Simulation summary

| Formula | Symmetry | Case | lab value | Method | Remark | Result |
|---|---|---|---|---|---|---|
| Mg₃PdAu₅Zn₃ | No. 44 | - | - | AM05 | doubtful: it includes the strain energy of another functional's geometry | enthalpy of mixing ΔH_mix from the I4/mmm end members MgPd₂Zn and MgAu₂Zn 1.581 meV atom⁻¹ |
| ordered CaSnAs₀.₅P₀.₅ | No. 99 | (110) face, 5.9 Å thick film | - | hybrid DFT (HSE06) | - | electron work function 4.05 eV |
| MgCoF₅ | No. 15 | - | - | DFT (PBEsol) | not the ground state | maximum atom-resolved spin moment 3.052 Bohr magnetons |
| Sc₂HfGa | No. 123 | (110) face, 4.5 Å thick film | - | DFT (PBEsol) | - | electronic DOS in a window of about ±0.2 eV centered on the Fermi energy 0.940 states/eV per atom |
| Cs₂AgAuCl₂Br₄ | No. 139 | (100) face, 3.8 Å thick film | - | DFT (PBEsol) | - | IP 6.03 eV |
| BaZnOS | No. 29 | (110) face, 10.2 Å thick film | - | GAM | - | E_vac − E_CBM 2.05 eV |
| CaZrNi2Sb2 | R3m | (11-20) surface, 6.5 Å film | - | DFT (r2SCAN) | - | IP 3.94 eV |
| Ni₂AuSn | No. 139 | Pb substitutional on Sn (Pb_Sn), 1 of 8 replaced | - | SG4 | doubtful: it includes the strain energy of another functional's geometry | substitution energy 1.17 eV |
| W2MoCo3 | Pmm2 | neutral Mo-on-W antisite (next to 9 Co, 1 Mo and 2 W), 36-atom cell | - | optB88-vdW | - | electronic DOS in a window of about ±0.4 eV centered on the Fermi energy 1.202 states/eV per atom |
| MgY₂Au | No. 123 | - | - | DFT (LDA) | - | calculated band-gap energy 0.00 eV |
| SrCaSn | - | film with its surfaces parallel to the (110) planes, approx. thickness 11 Å, Pb instead of the outermost Ca | - | DFT (PBEsol) | - | mean nearest-neighbour (NN) spacing 3.283 Å; thickness t measured between outermost atomic centres 8.272 Å; distance from a substituted site to the nearest host atom in the film 3.268 Å |
| CaMgIn | P-62m | (10-10) surface, 13.8 Å film | - | DFT (r2SCAN) | - | electron work function 3.16 eV |
| Cr₄AgZnS₈ | No. 119 | neutral Zn-on-Cr antisite (Zn_Cr), simulation box of 28 atoms | - | DFT (PBEsol) | - | average displacement of first-nearest-neighbor atoms away from the defect site 0.089 Å; maximum host-atom displacement Δr_max 0.138 Å |
| Ba₂RuO₂Se₂ | No. 12 | - | - | r2SCAN+D3(BJ)-ATM | - | maximum atom-resolved spin moment 1.247 Bohr magnetons |
| alpha-Mg₂C₃ | - | Ni substitutional on Mg (Ni_Mg), 12.5% Ni-doped | - | evGW@r2SCAN | doubtful | calculated widest gap in the density of states around E_F 2.110 eV |
| AuSn₂Sb | No. 160 | - | - | MACE-MPA-0 (machine-learned potential) | without LO-TO splitting | highest-frequency Γ mode without LO–TO splitting 113 cm⁻¹ |
| rock-salt TiN | Fm-3m | Sc substituting for Ti, 6.25% Sc | - | LDA (VWN) | - | electronic DOS in a window of about ±0.4 eV centered on the Fermi energy 0.402 states/eV per atom |
| BaCuBiAs | No. 129 | (100) face, 10.9 Å thick film | - | DFT (r2SCAN) | - | electronic DOS in a window of about ±0.2 eV centered on the Fermi energy 0.648 states/eV per atom |
| FeSi | Pm-3m | - | FeSi (Pm-3m): a = 2.77 Å (film, X-ray diffraction); FeSi (cubic, P213): density = 6.09 g/cm³ | DFT (r2SCAN) | - | lattice parameter a 2.729 Å; theoretical density 6.857 g/cm3; mean nearest-neighbour (NN) spacing 2.363 Å; mean interatomic distance between silicon and its 8 nearest neighbouring atoms 2.363 Å |
| RbK₂Nb₃O₉ | No. 156 | - | - | SevenNet-0+D3(BJ) (machine-learned potential) | - | aggregate shear-wave velocity V_S 2.481 km/s; θ_D from the mean sound velocity 350.3 K |
| ScHf4N4 | I4/m | (001) surface, 6.7 Å film | - | hybrid DFT (HSE06) | - | calculated band-gap energy 0.00 eV |
| Ca₃VN₃ | No. 63 | (001) face, 12.5 Å thick film | - | DFT (r2SCAN) | - | E_surf 0.97 J m⁻² |
| VIr₂ | No. 141 | - | - | DFT (LDA) | - | electronic DOS in a window of about ±0.4 eV centered on the Fermi energy 0.863 states/eV per atom; maximum atom-resolved spin moment 0.004 Bohr magnetons |
| Sr2CuP2O8 | C2/m | neutral O vacancy (site 1 of 3), 26-atom cell, from the pure elements | - | hybrid DFT (HSE06) | not the ground state | formation enthalpy 4.84 eV |